formula & symmetry & system & method & result & measured \\
\hline
niobium phosphide & No. 109 & ε_biax = -0.75% in the (110) plane & PBE & calculated band gap 0.00 eV & unstrained NbP (non-centrosymmetric tetragonal, I41md): band gap 0 eV (metallic, no gap) \\
CuPt-ordered InP0.5As0.5 & No. 160 & uniaxial strain ε = +1% along [0001] & GFN1-xTB (tight binding) & volume per atom 27.3 Å³ per atom & - \\
ordered Hf0.5Zr0.5O2 & No. 115 & ε_biax = -0.5% in the (001) plane & GW (G0W0@LDA) & calculated band gap 6.12 eV & - \\
VSn2 & Fddd & +1.6% uniaxial strain along [010] & PBEsol & calculated band gap 0.00 eV & - \\
Sc2YN3 & No. 71 & at 4 GPa & r2SCAN & volume per atom 12.3 Å³ per atom & - \\
Al2B2N3P & No. 25 & - & LDA & hole effective mass mh* harmonically averaged over directions 0.959 m0 & - \\
GaCo4Mn2Si & No. 166 & - & LDA & density of states within about 0.2 eV of the Fermi energy 0.397 states/eV per atom; spin polarization near EF 86.02 %; largest local spin magnetic moment μ_spin 3.023 μ_B & - \\
GeSiN2O & No. 8 & ε_biax = +2% in the (001) plane & PBEsol & cell length a 5.749 Å; b-axis lattice constant 9.293 Å; unit-cell parameter c 4.963 Å; density 3.625 g/cm³; mean NN distance 1.723 Å; minimum first-shell distance around N 1.721 Å & - \\
Sn2S3Se & Pmc21 & -1% uniaxial strain along [010] & HSE06@PBE & calculated smallest valence-to-conduction band gap at the same k-point 1.506 eV & - \\
CdZn5SeTe5 & P3m1 & +0.8% biaxial strain in the (11-20) plane & vdW-DF & hole effective mass mh* harmonically averaged over directions 0.300 m0 & - \\
Ga2InSc3N6 & No. 12 & C2/m ordering, 53% unlike pairs & PBEsol & volume per atom 10.9 Å³ per atom & - \\
Cu2Ga2S3Se & C2 & - & vdW-DF-C09 & frequency of the lowest Γ-point optical mode (negative values denote imaginary frequencies) 61.15 cm-1 & - \\